Computed values

| crystal | space group | system | functional | remark | result | measured |
|---|---|---|---|---|---|---|
| HfGe2SiO8 | Pm | - | r²SCAN | - | harmonic average of the effective mass of holes over crystal directions 1.537 m_0 | - |
| tetragonal Cr₂ScSi₃ | I4/mmm | - | GGA-PBE | - | magnetic moment 0.14 μB per atom | - |
| orthorhombic AlB₂P₂As | Imm2 | -2% uniaxial strain along [010] | GGA-PBEsol | - | E(ε) − E(0) 4.429 meV atom⁻¹; axial stress under uniaxial loading (tensile positive) -4.757 GPa | - |
| LiRhO2 | R-3m | - | SevenNet-l3i5 (machine-learned potential) | - | volume 12.0 Å3/atom | - |
| tetragonal Al₂PAs | P4̄m2 | +3.6% shear strain between [100] and [001] | LDA | - | E(ε) − E(0) 5.072 meV atom⁻¹; σ_shear 2.137 GPa | - |
| 4H-SiC | - | +2.4% uniaxial strain along [1-100] | GGA-PBEsol | - | E(ε) − E(0) 8.473 meV atom⁻¹; axial stress under uniaxial loading (tensile positive) 10.88 GPa | - |
| trigonal SnGeSbGaSe₅ | P3m1 | - | rVV10 | - | formation energy -0.32 eV per atom | - |
| SnSeTe | - | two-dimensional (2D) nanosheet | PW91 | doubtful | vacuum work function 5.21 eV | - |
| monoclinic TiCu₂MgO₄ | C2/m | +1% biaxial strain in the (100) plane | GGA-PBE | doubtful | harmonic average of the effective mass of holes over crystal directions 3.784 m_0 | - |
| hcp Zn | P63/mmc | - | vdW-DF | - | volume 15.4 Å3/atom | volume = 15.21 Å³/atom (diffraction) |
| hexagonal Ru₂B₃ | P6₃/mmc | -1% biaxial strain in the (10-10) plane | r²SCAN | - | c-axis lattice parameter 12.66 Å; calculated density 8.416 g/cc; average nearest-neighbor distance ⟨dNN⟩ 2.040 Å; shortest B–X distance (X in the first shell) 1.849 Å; maximum distance from B to its first-shell neighbors 2.185 Å; out-of-plane strain ε⊥ for the (101̄0) orientation 0.773 % | unstrained Ru2B3 (W2B5 type, P63/mmc): a = 2.904, c = 12.812 Å (arc-melted, X-ray powder diffraction); unstrained Ru2B3 (hexagonal, P63/mmc): density = 8.32 g/cm³ (theoretical density from lattice) |
| cubic TaBiBa₂O₆ | Fm3̄m | - | r²SCAN | - | CBM effective mass 0.79 m_0 | - |
| SnSSe | - | two-dimensional (2D) nanosheet, -1.2% biaxial strain in its plane | PET-MAD-S 1.6+D3(BJ) (machine-learned potential) | - | E(ε) − E(0) 3.441 meV atom⁻¹; mean in-plane stress (σxx + σyy)/2 (negative in compression) -1.166 N/m | - |
| monoclinic VTaS₅ | Pm | at 1 GPa | GGA-PBE | doubtful | largest local magnetic moment (spin contribution) 0.244 Bohr magnetons | - |
| tetragonal HfZr₂Sr₃O₉ | P4/mmm | - | r²SCAN | - | calculated density 6.008 g/cc; average nearest-neighbor distance ⟨dNN⟩ 2.234 Å; lattice constant a 4.135 Å; c-axis lattice parameter 12.41 Å; average Hf-site bond length (6 nearest neighbors) 2.061 Å | - |
| NaLiTaVO6 | R3 | -2.4% biaxial strain in the (11-20) plane | GGA-PBE | - | CBM effective mass 1.27 m_0 | - |
| Sb2Se2Te | R-3m | +3% biaxial strain in the (0001) plane | MACE-MPA-0+D3(BJ) (machine-learned potential) | - | E(ε) − E(0) 9.210 meV atom⁻¹; average in-plane normal stress (+ tensile, − compressive) 1.732 GPa | - |
| monoclinic Ga₃InO₆ | Cm | -3% uniaxial strain along [100], other dimensions held | GGA-PBE | - | average nearest-neighbor distance ⟨dNN⟩ 1.897 Å; shortest O–X distance (X in the first shell) 1.838 Å; maximum distance from O to its first-shell neighbors 2.206 Å | - |
| NaMnH3 | Pm-3m | +1.5% biaxial strain in the (111) plane | SevenNet-0 (machine-learned potential) | not the ground state | volume 9.2 Å3/atom | - |
| triclinic VNbZnCdO₇ | P1 | -3% biaxial strain in the (001) plane | GGA-PBEsol | - | calculated VBM–CBM gap 2.90 eV | - |
| rhombohedral CdPbSSe | R3m | +2% uniaxial strain along [0001], other dimensions held | GGA-PBEsol | - | average nearest-neighbor distance ⟨dNN⟩ 2.831 Å; shortest Se–X distance (X in the first shell) 2.861 Å; maximum distance from Se to its first-shell neighbors 3.022 Å | - |
| trigonal Ga₃InAl₂As₆ | P31m | -0.8% biaxial strain in the (0001) plane | MACE-MPA-0 (machine-learned potential) | without LO-TO splitting | ω_max(Γ) 346 cm⁻¹ | - |
| tetragonal Mg₂SrN₂ | P4mm | -0.5% uniaxial strain along [100] | SevenNet-l3i5 (machine-learned potential) | - | E(ε) − E(0) 0.182 meV atom⁻¹; axial stress under uniaxial loading (tensile positive) -0.699 GPa | - |
| hexagonal WTa₂N₃ | P6̄2m | - | PET-OMAD-S (machine-learned potential) | - | bulk modulus 317 GPa | - |
| Au3Bi2 | P-3m1 | - | GGA-PBEsol | - | density of states within about 0.2 eV of the Fermi energy 0.475 states/eV per atom | - |
| GaSe | - | two-dimensional (2D) nanosheet | GGA-PBE | - | mean 2D Young's modulus 65.47 N/m | - |
| tetragonal Sn₂NiPdAg₄ | P4̄m2 | +4.5% shear strain between [001] and [110] | GGA-PBEsol | - | average nearest-neighbor distance ⟨dNN⟩ 2.712 Å; shortest Ag–X distance (X in the first shell) 2.739 Å; maximum distance from Ag to its first-shell neighbors 3.061 Å | - |
| CuCrO2 | C2/m | +0.5% biaxial strain in the (001) plane | CHGNet 0.3.0 (machine-learned potential) | doubtful | E(ε) − E(0) 0.256 meV atom⁻¹; average in-plane normal stress (+ tensile, − compressive) 0.694 GPa | - |
| trigonal ZnCdSe₂ | P3m1 | - | PET-OMat-S+D3(BJ) (machine-learned potential) | - | Hill shear modulus 18.55 GPa; Young's modulus E in the Hill approximation 49.99 GPa; stiffness matrix element C11 77.25 GPa; stiffness matrix element C12 42.82 GPa; stiffness matrix element C13 37.95 GPa; stiffness matrix element C33 101.2 GPa | - |
| triclinic KRbAs₂F₁₂ | P1̄ | -0.8% biaxial strain in the (001) plane | GGA-PBEsol | - | maximum distance from As to its first-shell neighbors 1.754 Å; out-of-plane strain ε⊥ for the (001) orientation 0.317 % | - |
| Mn3Ru3In2C2 | Pmmm | - | MACE-MPA-0 (machine-learned potential) | not the ground state | formation energy -0.01 eV per atom | - |
| Mo4SSe7 | Pm | +2.4% uniaxial strain along [100], other dimensions held | HSE06@PBE | - | calculated lowest direct bandgap 1.538 eV | - |